Within r²SCAN+rVV10, GeSb$_{2}$Te$_{4}$ (No. 160) is found to have an a of 4.222 Å, a unit-cell parameter c of 42.87 Å, a density of 6.223 g cm⁻³, a ⟨d$_{NN}$⟩ of 2.962 Å, a minimum distance from Sb to its nearest neighbors of 2.982 Å and a longest Sb–neighbour distance in the first coordination sphere of 3.173 Å. Measurements on GeSb2Te4 (stable, layered, R-3m) find a density of 6.467 g/cm³ (calculated from lattice parameters). Within GW (G₀W₀@HSE06), TlBiS$_{2}$ (No. 160) is found to have a theoretical bandgap energy of 1.39 eV. Experimentally, TlBiS2 (R-3m) has a band gap of 0.4 eV. Within HSE06, YHfInGa (No. 216) (remark: doubtful: it includes the strain energy of another functional's geometry) is found to have a formation energy from the elements of -0.28 eV per atom. Within rev-vdW-DF2, intermetallic TaNbCu₃Al₃ (P4mm, tetragonal) (remark: doubtful: it includes the strain energy of another functional's geometry) is found to have a formation energy from the elements of -0.05 eV per atom. Within r²SCAN, Co$_{4}$Si (No. 87) (uniaxial strain ∥ [001]: -1.5%) is found to have an average volume per atom of 10.8 A^3/atom. Within PET-OMAD-S (machine-learned potential), Mg2GeO4 (Fd-3m) (-1.5% uniaxial strain along [001]) is found to have a lowest optical-branch frequency at the BZ center (negative for an imaginary mode) of 190.2 cm⁻¹. CaNbNO$_{2}$ (No. 99) was studied in MACE-MPA-0 (machine-learned potential), where its lowest optical-branch frequency at the BZ center (negative for an imaginary mode) equals 130.9 cm⁻¹. Within r²SCAN+D3(BJ)-ATM, KNaNb2O6 (R3m) is found to have a static dielectric constant of 60.6. Experimentally, K0.5Na0.5NbO3 (alloy, Amm2) has a static permittivity of 490 (ceramic, hot pressed). Within r²SCAN, ordered Al$_{0.25}$In$_{0.75}$P$_{0.75}$Sb$_{0.25}$ (No. 6) (remark: doubtful) is found to have a hole effective mass (harmonic mean over directions) of 0.352 m₀. Within MACE-MPA-0 (machine-learned potential), ZnSiN$_{2}$ (No. 160) is found to have a polycrystalline shear modulus in the Voigt-Reuss-Hill approximation of 86.74 GPa, a VRH Young's modulus of 221.0 GPa, an elastic constant C$_{11}$ of 294.4 GPa, an elastic constant C$_{12}$ of 105.5 GPa, an elastic constant C$_{13}$ of 75.38 GPa and an elastic constant C$_{33}$ of 367.9 GPa. Within r²SCAN, LiAlTe$_{2}$ (No. 164) is found to have a formation energy from the elements of -0.74 eV per atom. Within r²SCAN, body-centered tetragonal In is found to have an average volume per atom of 26.3 A^3/atom. Experiment gives it a volume of 25.49 Å³/atom (diffraction). Within GGA-PBEsol, Mg3CdZn2S6 (P3m1) is found to have a hole effective mass (harmonic mean over directions) of 0.598 m₀, a polycrystalline shear modulus in the Voigt-Reuss-Hill approximation of 21.15 GPa, a VRH Young's modulus of 57.10 GPa, an elastic constant C$_{11}$ of 92.40 GPa and an elastic constant C$_{12}$ of 50.48 GPa. Within HSE12s, TiPt$_{3}$ (No. 139) is found to have a density of electronic states g(E) within roughly 0.2 eV on either side of the Fermi level of 0.365 states/eV per atom and an avg. Fermi velocity v$_{F}$ of 5.221 10⁵ m/s. orthorhombic CrB was studied in rev-vdW-DF2, where its density of electronic states g(E) within roughly 0.2 eV on either side of the Fermi level equals 0.684 states/eV per atom and its avg. Fermi velocity v$_{F}$ equals 3.310 10⁵ m/s. Al$_{3}$P$_{2}$As (No. 12) (same cell size and shape as Ga$_{3}$P$_{2}$As) was studied in HSE12, where its theoretical smallest direct gap equals 1.444 eV. CoNi$_{2}$Cu$_{3}$Zn$_{3}$Al$_{3}$ (No. 35) was studied in HSE06, where its formation energy from the elements equals -0.26 eV per atom. La$_{2}$Ni$_{2}$GeAs (No. 187) was studied in vdW-DF3-opt2, where its average volume per atom equals 20.6 A^3/atom. CdI2-type SiS$_{2}$ (uniaxial strain ∥ [11$\bar{2}$0]: +0.75%) was studied in PBEsol on HSE06 bands + SOC, where its orientation-averaged electron mobility at room temperature equals 138.8 cm²/(V s), its longitudinal electron mobility (parallel to stress, 300 K) equals 290.9 cm²/(V s), its average electron mobility perpendicular to the stress at room temperature equals 62.78 cm²/(V s), its directionally averaged hole mobility at room temperature equals 51.47 cm²/(V s), its hole mobility along the stress direction at room temperature equals 55.55 cm²/(V s) and its average μ$_{h}$ normal to the stress axis at room temperature equals 49.43 cm²/(V s). AlCu (Cm) was studied in PET-OMAD-S (machine-learned potential), where its average volume per atom equals 13.1 A^3/atom. Experimentally, AlCu (C2/m) has a volume of 14.03 Å³/atom (diffraction). Within PBEsol+DMFT, FeCu$_{4}$S$_{4}$ (No. 121) (at 4.5 gigapascals) is found to have a largest persistent d-electron local moment in the paramagnet of 2.728 μB and a largest instantaneous d-electron local moment of 2.948 μB. AuCdI$_{3}$ (No. 12) was studied in r²SCAN+D3(BJ) (remark: without LO-TO splitting), where its ω$_{max}$(Γ) equals 143 cm⁻¹. CdFe$_{2}$SiP (No. 107) was studied in r²SCAN (remark: without LO-TO splitting), where its ω$_{max}$(Γ) equals 470 cm⁻¹. trigonal BaSi$_{2}$ (No. 164) (at 6 gigapascals) was studied in GGA-PBEsol, where its theoretical bandgap energy equals 0.00 eV. Measurements on BaSi2 (orthorhombic, BaSi2 type, Pnma) at ambient pressure find a band gap of 1.3 eV (300 K, indirect; one of two listed values). In4N3Sb (Pmm2) was studied in r²SCAN+SOC, where its average volume per atom equals 19.1 A^3/atom. Within GGA-PBEsol, GeSi3 (P-4m2) (at 1.5 GPa) is found to have a volumetric change of -1.631 %. PdAuPtSn$_{2}$ (No. 156) was studied in r²SCAN, where its formation energy from the elements equals -0.35 eV per atom. Within r²SCAN, Y$_{6}$Ge$_{3}$SeS$_{2}$ (No. 12) is found to have an average volume per atom of 24.1 A^3/atom. Within MACE-MPA-0 (machine-learned potential), ordered Ge$_{0.5}$Sn$_{0.5}$S$_{0.5}$Se$_{0.5}$ (No. 8) is found to have a formation energy from the elements of -0.33 eV per atom. CoPd$_{2}$Al$_{3}$ (No. 123) was studied in r²SCAN (remark: doubtful: the cells may be in different spin or electronic states, so their differences needn't come from the stated change), where its a equals 2.931 Å and its unit-cell parameter c equals 9.291 Å. HfZr$_{2}$S$_{6}$ (No. 162) was studied in r²SCAN+D3(BJ), where its formation energy from the elements equals -1.89 eV per atom. Within HSE06, In2NAs (R3m) is found to have a density of electronic states g(E) within roughly 0.2 eV on either side of the Fermi level of 0.135 states/eV per atom.